DFT results

Q: What does DFT (LDA) give for GeSi2N4 (space group #9)?
A: The calculated energy gap is 3.21 eV.

Task: estimate the PBE+D3(BJ) result for the molybdenum rhenium sulfide Mo3ReS8 (space group #187) ((0001)-plane biaxial strain: +3%) (remark: doubtful).
Answer: D(E) averaged from about 0.4 eV below to about 0.4 eV above EF 0.264 states/eV per atom and spin polarisation near the Fermi level 17.09 %

Q: What does DFT-PBE give for ordered AlTa0.5Nb0.5O4 (space group #30) (remark: doubtful)?
A: The average electron effective mass is 1.05 m₀.

Task: estimate the DFT-PBEsol result for the potassium silver telluride K5AgTe3 (space group #189).
Answer: single-crystal elastic constant C11 22.95 GPa, single-crystal elastic constant C12 19.20 GPa, single-crystal elastic constant C13 0.08 GPa, single-crystal elastic constant C33 19.41 GPa and single-crystal elastic constant C44 -3.88 GPa

Q: What does PET-OMAD-S+D3(BJ) (machine-learned potential) give for the tin tungsten oxide SnWO5 (space group #107) (remark: without LO-TO splitting)?
A: The highest Γ-point phonon frequency is 1023 1/cm.

Q: What does DFT-PBEsol give for the strontium titanium niobium oxide Sr2TiNbO6 (space group #123)?
A: The E_f is -3.14 eV atom⁻¹.

Task: estimate the DFT-PBEsol result for BaSrTa2O6 (space group Amm2).
Answer: theoretical density 8.536 g/cm3, mean NN distance 2.164 Å, a-axis length 7.715 Å, b-axis lattice constant 3.162 Å, length of lattice vector c 10.89 Å and average distance from the Ta site to its 6 nearest neighbors 2.064 Å

Q: What does DFT-PBEsol give for NbTiAl10 intermetallic (space group #149)?
A: The theoretical density is 3.543 g/cm3, the mean NN distance is 2.794 Å, the a-axis length is 4.963 Å, the length of lattice vector c is 9.021 Å and the average distance from the Ti site to its 12 nearest neighbors is 2.829 Å.

Q: What does DFT-PBE give for PbSiC2 (space group #156) (remark: doubtful: it includes the strain energy of another functional's geometry)?
A: The E_f is 0.85 eV atom⁻¹.

Task: estimate the WC result for the titanium molybdenum nitride TiMoN2 (space group #123).
Answer: D(E) averaged from about 0.2 eV below to about 0.2 eV above EF 0.567 states/eV per atom and mean carrier speed at the Fermi energy 5.505 10⁵ m/s

Q: What does DFT-PBEsol give for the lead titanium tin oxide Pb2TiSnO6 (space group #87) (at 8 gigapascals)?
A: The average volume per atom is 12.2 Å^3/atom.

Task: estimate the DFT-PBE result for B4 zinc oxide.
Answer: average volume per atom 12.4 Å^3/atom
In the lab, it shows a volume of 11.90 Å³/atom (293 K, diffraction).

Task: estimate the DFT-PBE result for SnSiGe2 (space group P-4m2) (+1.2% uniaxial strain along [001]).
Answer: average Poisson strain -0.310 %

Task: estimate the DFT-PBEsol result for NiAs-type TiAs (space group P63/mmc).
Answer: D(E) averaged from about 0.2 eV below to about 0.2 eV above EF 0.822 states/eV per atom and mean carrier speed at the Fermi energy 2.719 10⁵ m/s

Q: What does B3LYP give for 2H-WSe2 (space group P63/mmc) (-1.2% uniaxial strain along [0001])?
A: The calculated energy gap is 1.76 eV.
As measured, unstrained WSe2 (2H, P63/mmc) has a band gap of 1.2 eV (bulk, indirect).

Task: estimate the DFT (LDA) result for NbMo3S8 (space group Pmm2).
Answer: average volume per atom 17.2 Å^3/atom

Task: estimate the PBE+D3(BJ) result for BiSbTe3 (space group #160).
Answer: average volume per atom 32.5 Å^3/atom

Task: estimate the DFT-r2SCAN result for PdAu3 (space group I4/mmm) (+1.5% uniaxial strain along [001], other dimensions held) (remark: doubtful).
Answer: strain energy 2.136 meV/atom

Task: estimate the SevenNet-l3i5 (machine-learned potential) result for ZnIn2HfO6 (space group P-6m2).
Answer: B0 146 GPa

Task: estimate the DFT-PBEsol result for mercury sulfide (space group #186) (under +3.38% shear between [11-20] and [1-100]).
Answer: mean NN distance 2.548 Å, minimum first-shell coordination distance d_min of Hg 2.547 Å and d_max from Hg to its first coordination shell 2.555 Å

Q: What does DFT-r2SCAN give for aluminum phosphate (space group #82) ((001)-plane biaxial strain: -0.75%) (remark: doubtful)?
A: The hole effective mass (harmonic mean over directions) is 4.800 m₀.

Task: estimate the DFT-PBE result for Cu2SbBr (space group #166).
Answer: E_f 0.00 eV atom⁻¹

Task: estimate the DFT-r2SCAN result for the iron cobalt zinc oxide Fe2CoZn7O10 (space group #1).
Answer: maximum local spin moment 3.730 Bohr magnetons

Q: What does GW (G0W0 from LDA) give for ordered W0.5Mo0.5Se1.5Te0.5 (space group #156) (uniaxially strained by -0.75% along [1-100]) (remark: doubtful)?
A: The calculated energy gap is 0.63 eV.